DFT results

monoclinic lanthanum(III) phosphate was studied in PBEsol ΔSCF, scaled to measurement, where its predicted lowest Ce³⁺ 4f → 5d excitation energy equals 4.50 eV.
Cu5Si (P-62m) was studied in r²SCAN, where its ΔHf equals -0.1 eV atom⁻¹.
Rb2MgO2 (Ibam) was studied in DD-RSH-CAM, where its calculated DD-RSH-CAM band gap equals 6.09 eV.
Within B3LYP, Lu7Bi8RuO32 (lutetium bismuth ruthenium oxide) (P1) (remark: with spin-orbit coupling) is found to have an E_hull (compound itself excluded from the hull) of 101 meV per atom.
Within HSE, NaBi3O4I2 (Amm2) is found to have a calculated VBM–CBM gap of 2.7 eV.
Within r²SCAN0, RbSr23Zr4O32 (rubidium strontium zirconium oxide) (Cmmm) is found to have a ΔHf of -3.1 eV atom⁻¹.
Within r²SCAN, CuBe15O16 (copper beryllium oxide) (Cm) is found to have a crystal density of 3.32 g/cm³, an E_hull (compound itself excluded from the hull) of 55 meV per atom and a cohesive energy per atom of 6.11 eV atom⁻¹.
Within r²SCAN, the dilute limit of Cu doping in Ti4MoC5 (titanium molybdenum carbide) (R-3m) is found to have a Cu solution enthalpy of 1.55 eV, a Cu solution enthalpy at saturation of 1.55 eV, a Cu impurity relaxation volume Ω_rel of 9.5 Å³ and a ΔH_sol(saturation) − ΔH_sol(elemental reference) of 0.00 eV.
CuHg2AlSe4 (copper mercury aluminum selenide) (I-4) was studied in r²SCAN, where its atomic volume equals 25 Å^3/atom.
Rb5As2Br2 (Cmce) was studied in r²SCAN+rVV10, where its atomic volume equals 37 Å^3/atom.
Within r²SCAN, the (101) face of Ti8Si (titanium silicide) (I4/mmm) is found to have a work function φ of 4.1 eV.
Within GGA-PBEsol, the intermetallic Ti4Al(105) surface (Imma) is found to have a work function φ of 4.3 eV.
double perovskite Ba2ScNbO6 was studied in HSE, where its calculated minimum vertical gap between the valence and conduction bands equals 4.23 eV.
Within r²SCAN, LiIrO3 (lithium iridium oxide) (R3c) is found to have a total magnetic moment per atom of 0.0 μB/atom.
intermetallic La3Sn (Pm-3m) was studied in r²SCAN, where its G-modulus equals 24 GPa and its E-modulus equals 61 GPa.
BeIn2Se4 (beryllium indium selenide) (I-42m) was studied in r²SCAN+rVV10, where its crystal density equals 5.13 g/cm³, its E_hull (compound itself excluded from the hull) equals -2 meV per atom and its cohesive energy per atom equals 3.60 eV atom⁻¹.
Within r²SCAN, intermetallic RuRh4 (I4/m) is found to have a calculated VBM–CBM gap of 0.0 eV.
Within r²SCAN+rVV10, the (201) face of Sr2La2O5 (strontium lanthanum oxide) (Cmce) is found to have a γ_surf of 1.2 J/m².
Within HSE, TmCl2F (Immm) (remark: 4f levels left out) is found to have a calculated minimum vertical gap between the valence and conduction bands of 6.09 eV and a calculated SOC-corrected band gap of 5.83 eV.
Within HSE, NdY3Mo8O30 (P1) is found to have a crystal density of 3.97 g/cm³ and an E_hull (compound itself excluded from the hull) of 11 meV per atom.
Within r²SCAN with independent particles and HSE06's gap, at 589 nm, bixbyite In2O3 (Ia-3) (gap: HSE06, wavelength: 589, thickness: 500) is found to have an index of refraction at λ = 589 nm (if hν is below the direct bandgap) of 2.05 and a Δn at 589 nm (for hν < direct Eg) of 0.000.
the Sr3Zr4V(AsO4)8(10-1) surface (C2) was studied in r²SCAN, where its γ_surf equals 0.6 J/m².
Within r²SCAN, the intermetallic Ta2V3Os(20-25) surface (R-3m) is found to have a γ_surf of 3.5 J/m².
the intermetallic Ba12PtAu6(111) surface (Im-3) was studied in r²SCAN, where its γ_surf equals 0.3 J/m².
Mg2Rh3Si (magnesium rhodium silicide) (R-3m) was studied in r²SCAN, where its total magnetic moment per atom equals 0.0 μB/atom.
Within r²SCAN, Li4Zr3O8 (lithium zirconium oxide) (P2/c) is found to have an atomic volume of 11 Å^3/atom.
The (001) face of La5RuTe4 (lanthanum ruthenium telluride) (I4/m) was studied in r²SCAN (remark: on (001), with the saddle 0.07 eV below the gas), where its Ea(H2(g) dissociative adsorption, r2SCAN) equals 0 eV.
Within r²SCAN, Hf3GeO8 (I-42m) is found to have a ΔHf of -3.3 eV atom⁻¹.
bilayer ruthenate Ca3Ru2O7 was studied in r²SCAN (remark: the crystal is unstable), where its O2 release energy equals 3.89 eV per molecule.
Within HSE, Ba2HfTiO6 (barium hafnium titanium oxide) (P4mm) is found to have a calculated minimum vertical gap between the valence and conduction bands of 4.14 eV, a crystal density of 7.22 g/cm³ and an E_hull (compound itself excluded from the hull) of 1 meV per atom.
intermetallic TiTa2W2Cu2 (I4/mmm) was studied in r²SCAN, where its atomic volume equals 16 Å^3/atom.
Mn24BrF47 (P1) was studied in r²SCAN+U, where its ΔHf equals -2.9 eV atom⁻¹.